Simulation summary

formula & space group & system & experimental value & method & remark & result \\
\hline
B2 CaCd & Pm-3m & (110) surface, 10.7 Å film & - & PET-OMat-S (machine-learned potential) & - & specific surface energy 0.52 J m⁻² \\
SSeSn & P3m1 & substitutional Sb impurity at the Se site, -1.2% (0001) epitaxial strain, dopant fraction 1/9 & - & DFT-r2SCAN & doubtful & M$_{tot}$ per cell 0.500 μ_B; highest spin moment of any atom 0.110 μ_B \\
LiSb & P4/mmm & neutral Sb antisite on the Li site, supercell size: 32 atoms & - & DFT-r2SCAN & doubtful & density of states within about 0.4 eV of the Fermi energy 0.301 states/eV per atom \\
A15 Nb3Ge & Pm-3n & - & a = 5.17 Å (A15, prepared from the melt, probably Ge-deficient) & DFT-r2SCAN & - & unit-cell edge length a 5.147 Å \\
ordered Ga$_{0.4}$Al$_{0.6}$P$_{0.6}$As$_{0.4}$ & Imm2 & neutral Ga antisite on the Al site (site 2 of 2), supercell size: 30 atoms & - & DFT-PBE & - & computed maximum gap around the Fermi energy 1.517 eV; computed gap between the highest occupied and lowest unoccupied levels 1.517 eV \\
MnP-type GeNi & - & - & volume 13.40 Å³/atom (diffraction) & PET-OMat-S (machine-learned potential) & - & V/N 13.6 A^3/atom \\
hexagonal La2O3 & P-3m1 & neutral La interstitial, 30-atom cell, La-rich & - & DFT-PBEsol & - & E$_{form}$ 4.74 eV \\
Tl3Cl2I & P-6m2 & - & - & DFT-PBE & - & minimum optical phonon frequency ω$_{min}$ at the Γ point (imaginary modes negative) 19.22 cm⁻¹ \\
CSi$_3$Sn$_2$ & P321 & - & - & DFT-PBEsol & - & compression modulus 92 GPa \\
BiSeI & Pnma & neutral I vacancy, 24-atom cell, from the pure elements & - & rev-vdW-DF2 & doubtful: it includes the strain energy of another functional's geometry & E$_{form}$ 2.30 eV \\
O$_5$TaV & P2$_1$/m & - & - & r2SCAN+rVV10 & - & heat of formation -2.78 eV per atom \\
YAuCu4 & F-43m & neutral Au-on-Cu antisite, 24-atom cell, from the pure elements & - & SevenNet-l3i5 (machine-learned potential) & - & E$_{form}$ -0.26 eV \\